Computed values

## HfRe<sub>2</sub> [No. 194], (0001) biaxial strain, ε = +1.5%
GGA-PBEsol results
unit-cell parameter a: 5.302 Å
c-axis length: 8.440 Å
ρ: 17.81 g cm⁻³
mean NN distance: 2.725 Å
shortest Re–X distance (X in the first shell): 2.562 Å
longest Re–X distance (X = first-shell neighbor): 2.740 Å
measured: unstrained HfRe2 (P63/mmc): a = 5.239, c = 8.584 Å